Computed values

YTi2N3 in I4/mmm, at 4.5 GPa
functional: SevenNet-0 (machine-learned potential)
remark: without LO-TO splitting
highest-frequency Γ mode without LO–TO splitting: 540 cm^-1

Au1 Fe4 Zr1 in F4̄3m, -1.5% biaxial strain in the (001) plane
functional: PBEsol+SOC
total magnetic moment per atom: 1.32 μB/atom

ordered Cd₀.₅Hg₀.₅S in I4̄2d
functional: PET-MAD-S 1.6 (machine-learned potential)
formation enthalpy: -0.53 eV/atom

As2 Cu1 Ga3 Se2 in P4̄m2
functional: PET-OMat-S (machine-learned potential)
lowest optical-branch frequency at the BZ center (negative for an imaginary mode): 57.40 cm^-1

In2 N4 Sc1 Y1 in P2/m, +2.4% biaxial strain in the (001) plane
functional: DFT (r2SCAN)
strain energy Es: 17.54 meV per atom
half-trace of the in-plane stress tensor (compression negative): 9.037 GPa

beta-Y₂Si₂O₇ in C2/m, -2% biaxial strain in the (001) plane
functional: DFT (r2SCAN)
atomic volume: 12.8 Å^3/atom
observed: unstrained Y2Si2O7 (C2/m): volume 12.91 Å³/atom (100 K, diffraction)

ordered CsCd₀.₅Mg₀.₅IBr₂ in I4/mmm
functional: MACE-MPA-0+D3(BJ) (machine-learned potential)
remark: without LO-TO splitting
highest-frequency Γ mode without LO–TO splitting: 200 cm^-1

PbGe8Si3 in P3m1
functional: MS2
remark: doubtful: it includes the strain energy of another functional's geometry
formation enthalpy: 0.15 eV/atom

As3 Ga7 P3 Sb1 in R3m, +2.4% uniaxial strain along [0001]
functional: DFT (PBEsol)
strain energy Es: 5.139 meV per atom
stress along the uniaxial loading direction (positive for tension): 2.954 GPa

β-WB in Cmcm
functional: DFT (PBEsol)
shear sound speed (polycrystalline): 3.608 km s⁻¹
Debye temperature from elastic constants: 549.2 K
observed: WB (I41/amd): Debye temperature 391 K (calorimetric, low-temperature specific heat)

CsK3GaI5 in P1
functional: hybrid DFT (HSE06)
remark: doubtful: it includes the strain energy of another functional's geometry
energy of mixing ΔE_mix (reference states: K₄GaI₅ and Cs₄GaI₅, both in space group I4): 10.34 meV per atom

Pd1 Sb3 Zr2 in P4̄m2, -1.5% biaxial strain in the (001) plane
functional: DFT (r2SCAN)
lowest optical-branch frequency at the BZ center (negative for an imaginary mode): 65.19 cm^-1

Hf4BN in Cmmm
functional: SevenNet-0 (machine-learned potential)
formation enthalpy: -0.85 eV/atom

ordered Ti₀.₅Zr₀.₅SnBi in P4mm
functional: PET-MAD-S 1.6 (machine-learned potential)
elastic constant C44: 38.67 GPa
polycrystalline Poisson's ratio ν (Hill average): 0.272
longitudinal acoustic velocity (polycrystalline average): 3.950 km s⁻¹
shear sound speed (polycrystalline): 2.211 km s⁻¹
Debye temperature from elastic constants: 254.1 K

HfMoSi2C4 in P3m1, -2% biaxial strain in the (0001) plane
functional: DFT (r2SCAN)
remark: without LO-TO splitting
highest-frequency Γ mode without LO–TO splitting: 901 cm^-1

ordered Hg₀.₃₇₅Zn₀.₆₂₅S in P3m1
functional: DFT (PBEsol)
remark: doubtful
average lattice thermal conductivity at 300 K: 1.662 W/(m·K)
κL along the c axis at 300 K: 0.674 W/(m·K)

Sr8RuRh3 in Pm-3m
functional: hybrid DFT (HSE06)
N(E) within ~0.4 eV of EF: 0.624 states/eV per atom
Voigt–Reuss–Hill shear modulus: 11.06 GPa
VRH-averaged elastic modulus E: 29.81 GPa
elastic constant C11: 79.71 GPa
elastic constant C12: 9.07 GPa
elastic constant C44: 3.70 GPa

S1 Se2 Sn1 Te1 Zn3 in Cm
functional: DFT (PBEsol)
shear sound speed (polycrystalline): 1.808 km s⁻¹
Debye temperature from elastic constants: 207.6 K

Al1 Zn3 in C2/m
functional: SevenNet-0 (machine-learned potential)
lowest optical-branch frequency at the BZ center (negative for an imaginary mode): 64.32 cm^-1

BaSrMg in F-43m
functional: AM05
lowest optical-branch frequency at the BZ center (negative for an imaginary mode): 85.01 cm^-1

Mg2NiO3 in Immm, -0.5% uniaxial strain along [100]
functional: PBE0-1/3
calculated electronic band gap: 7.25 eV

Ga1 Hf1 Mg1 Zn1 in Pmmm
functional: DFT (r2SCAN)
remark: without LO-TO splitting
highest-frequency Γ mode without LO–TO splitting: 298 cm^-1

Mg5 O6 Zn1 in P4/mmm, at 1.5 GPa
functional: DFT (PBEsol)
remark: without LO-TO splitting
highest-frequency Γ mode without LO–TO splitting: 654 cm^-1

C1 Ge1 Si6 in Pm
functional: rVV10
remark: doubtful: it includes the strain energy of another functional's geometry
energy of mixing ΔE_mix (reference states: GeSi₃ and CSi₃, both in space group P2/m): 14.70 meV per atom